At the GFN1-xTB (tight binding) level, ordered GaP0.5As0.5 (Pmn21) shows a shear modulus (Hill average) of 32.42 GPa, a Young's modulus (Hill average) of 82.99 GPa, a Poisson's ratio (Hill average) of 0.280, a Vickers hardness (empirical estimate) of 4.895 GPa, a longitudinal speed of sound in a polycrystal of 4.917 km/s and a transverse speed of sound in a polycrystal of 2.718 km/s.
At the PBEsol level, Al1 In3 N1 Sb3 (R3m) shows a volume of 27 Å³ per atom.
According to LDA, P2 Pb1 Sn1 (P-6m2) has a volume of 26 Å³ per atom.
According to MACE-MPA-0 (machine-learned potential), La1 Si4 Ti3 (Pm) (under biaxial strain of -3.6% in the (010) plane, other dimensions fixed) has an energy relative to the unstrained cell of 39.34 meV/atom and a mean in-plane stress, positive in tension of -11.00 GPa.
At the PBE level, an isolated sheet of Pt1 S2 Se2 Zr1 shows a lattice constant a of 3.688 Å, a lattice constant b of 6.094 Å, a mean distance to the nearest neighbour of 2.478 Å, a height between the outermost atoms of 3.251 Å, a shortest distance from Zr to its first shell of neighbours of 2.459 Å and a longest distance from Zr to its first shell of neighbours of 2.841 Å.
At the PET-MAD-S 1.6 (machine-learned potential) level, antifluorite K2Se (Fm-3m) shows a bulk modulus of 17 GPa.
At the r2SCAN level, Ag1 Al1 Co1 Pt1 (F-43m) (lattice parameters set to RuPtAgAl values) shows a calculated band gap of 0.0 eV.
At the rVV10 level, Ge1 Pb1 Se3 (P3m1) (+1.5% biaxial strain parallel to (0001)) shows a calculated band gap of 0.0 eV.
At the HSE06 level, rock-salt strontium monoselenide shows a calculated smallest direct gap of 3.626 eV. In the lab, it shows a smallest direct gap of 4.47 eV (NaCl type, single crystal, 2 K, direct gap at X point).
According to LDA, δ′-niobium(III) nitride has a density of states within about 0.2 eV of the Fermi level of 0.311 states/eV per atom, a mean Fermi velocity of 4.362 10⁵ m/s, a shear modulus (Hill average) of 199.7 GPa, a Young's modulus (Hill average) of 501.9 GPa, an energy relative to the WC type structure of 151.7 meV/atom and a Poisson's ratio (Hill average) of 0.257. When NbN (hexagonal epsilon, P63/mmc) is measured, the shear modulus is 201 GPa (ceramic, 300 K, ultrasonic measurements). When NbN (hexagonal epsilon-NbN, P63/mmc) is measured, the Poisson's ratio is 0.272 (ceramic, 300 K, ultrasonic interferometry). When NbN (hexagonal) is measured, the Young's modulus is 480 GPa.
At the HSE06@PBE level, Cs2Pb2Cl3I3 (Pmmm) shows a calculated smallest direct gap of 1.903 eV.
At the PBE level, As1 Ga2 V5 (Pbam) shows a volume of 14 Å³ per atom.